1. SO2 in P1, at 2 GPa: r2SCAN+D3(BJ) (remark: without LO-TO splitting) ω_max(Γ) 1306 cm^-1; vs observed: SO2 (Aea2) at ambient pressure: highest zone-centre phonon 1322 cm⁻¹ (infrared absorption)
2. hexagonal InPt₃Sb in P6̄m2, on the lattice of Ni3InSb: HSE06 calculated E_g 0.00 eV
3. tetragonal FeGe₂ in I4/mcm, at 3 GPa: HSE06 net spin moment 0.69 Bohr magnetons per atom
4. tetragonal Ca₄GeSe₅ in I4: r²SCAN direction-averaged hole mass m_h (harmonic mean) 0.726 m_e
5. L1₂-ordered AgPt₃, +0.8% uniaxial strain along [001]: LDA volume 14.9 Å³ per atom; vs observed: unstrained AgPt3 (Pm-3m): volume 14.83 Å³/atom (diffraction)
6. MnGa2S4 in I-4, +3% biaxial strain in the (001) plane, other dimensions held: PBEsol (remark: without LO-TO splitting) ω_max(Γ) 336 cm^-1
7. orthorhombic SrSe₄ in Cmmm: MACE-MPA-0 (machine-learned potential) (remark: without LO-TO splitting) ω_max(Γ) 262 cm^-1
8. MgO in Fm-3m: PET-OMAD-S (machine-learned potential) volume 9.4 Å³ per atom; vs observed: volume 9.35 Å³/atom (300 K, diffraction)
9. hexagonal ordered Ga₀.₅Al₀.₅S in P6̄m2: HSE06+D3 calculated E_g 2.34 eV
10. rhombohedral AgPd₄ in R3̄m: EAM (force field) (remark: without LO-TO splitting) ω_max(Γ) 206 cm^-1
11. NbAs in I41md, +2% biaxial strain in the (110) plane, other dimensions held: HISS calculated E_g 0.00 eV; vs observed: unstrained NbAs (I41md): band gap 0 eV (a metal, no gap)
12. orthorhombic TaSrO₃ in Imma: PBEsol DOS within ~0.4 eV of E_F 0.234 states/eV per atom
13. orthorhombic MoReS₄ in Amm2: r2SCAN+D3(BJ) formation energy per atom -0.75 eV/atom
14. trigonal Sn₂HfBa₃O₉ in P3̄m1: LDA+U electron band mass 0.31 m_e
15. Ga5AlN6 in P3m1: AM05 calculated E_g 2.05 eV
16. monoclinic ZrLi₂KCsSe₄ in P2: r²SCAN (remark: doubtful) electron band mass 1.45 m_e
17. rhombohedral Pd₃Se₂ in R32: HSE06 bulk modulus K 94 GPa
18. orthorhombic SnTe in Pnma: r²SCAN volume 33.1 Å³ per atom; vs observed: SnTe (Fm-3m): volume 31.11 Å³/atom (diffraction)
19. orthorhombic CdAg₂GeS₂Se₂ in Fmm2: AM05 (remark: doubtful: the gap is so narrow that the bands may be crossed or inverted) calculated lowest direct bandgap 0.090 eV
20. rhombohedral ZnLaSbN in R3m, on the lattice of LaZnAsN: r2SCAN+D3(BJ)-ATM+SOC calculated E_g 0.00 eV
21. tetragonal NbTiO₄ in I4̄m2: r²SCAN volume 12.4 Å³ per atom
22. orthorhombic MgLi₂Cl₄ in Cmmm: r²SCAN (remark: doubtful) direction-averaged hole mass m_h (harmonic mean) 1.532 m_e
23. rhombohedral NaNSe₃ in R3̄c: HSE06 calculated E_g 0.00 eV
24. orthorhombic Ga₂In₂N₃As in Pmm2, +3.6% biaxial strain in the (010) plane, other dimensions held: HSE06 calculated E_g 0.00 eV